[GGA-PBEsol] ordered Ge0.2Si0.8C in I-4m2: elastic stiffness constant C33 = 372.3 GPa, elastic stiffness constant C44 = 231.0 GPa, Hill-averaged Poisson ratio = 0.173, theoretical Vickers hardness (Hv, empirical model) = 27.02 GPa, polycrystalline longitudinal elastic wave velocity vl = 10.88 km s⁻¹, isotropic aggregate VS = 6.842 km s⁻¹
[r²SCAN] TiSn3Se8 in P2/m, +2.4% [100] uniaxial strain: D(E) averaged from about 0.4 eV below to about 0.4 eV above EF = 0.231 states/eV per atom
[PET-MAD-S 1.6 (machine-learned potential)] LuCu4In in F-43m (remark: without LO-TO splitting): maximum zone-center phonon frequency (no LO-TO splitting) = 284 1/cm
[GGA-PBEsol] CrB-type TaB, +1.5% [001] uniaxial strain: V/N = 11.2 Å³/atom [expt.: unstrained TaB (Cmcm): volume 11.21 Å³/atom (diffraction)]
[GGA-PBEsol] Ga4PAs2Sb in I-4: mh* (harmonic average over directions) = 0.080 m_e, isotropic shear modulus μ (Hill approximation) = 41.46 GPa, Hill Young's modulus EH = 103.2 GPa, elastic stiffness constant C11 = 106.2 GPa, elastic stiffness constant C12 = 47.57 GPa
[PBEsol+DMFT] Mn2FeIn in F-43m (remark: not the ground state): maximum long-time d-shell magnetic moment in the paramagnetic phase = 3.216 Bohr magnetons, largest instantaneous d-shell magnetic moment = 3.456 Bohr magnetons
[GGA-PBEsol] SrAuZn2Sn in Imm2: ρ(300 K) = 21.1 μΩ·cm
[PET-OMat-S (machine-learned potential)] Ta3CrRu4 in Im-3m (remark: without LO-TO splitting): maximum zone-center phonon frequency (no LO-TO splitting) = 228 1/cm
[rVV10+U] Pb2ZnO2BrCl in Cm: mh* (harmonic average over directions) = 1.156 m_e, isotropic shear modulus μ (Hill approximation) = 17.96 GPa, Hill Young's modulus EH = 47.16 GPa, ω_max(Γ) of the simulation cell = 540.0 1/cm, Pb2ZnO2Br2–Pb2ZnO2Cl2 mixing energy (C2/m endmembers as reference) = 2.385 meV/atom, Hill-averaged Poisson ratio = 0.313
[GGA-PBEsol] Lu6TeO12 in R-3, at the lattice parameters of Y6TeO12: min. optical phonon freq. at Γ (imag. as negative) = 76.48 1/cm
[HSE] Ge3P4 in P-43m: calculated band gap = 0.81 eV
[GAM] ScAl2N3 in I-4m2, -1.5% [100] uniaxial strain: V/N = 11.8 Å³/atom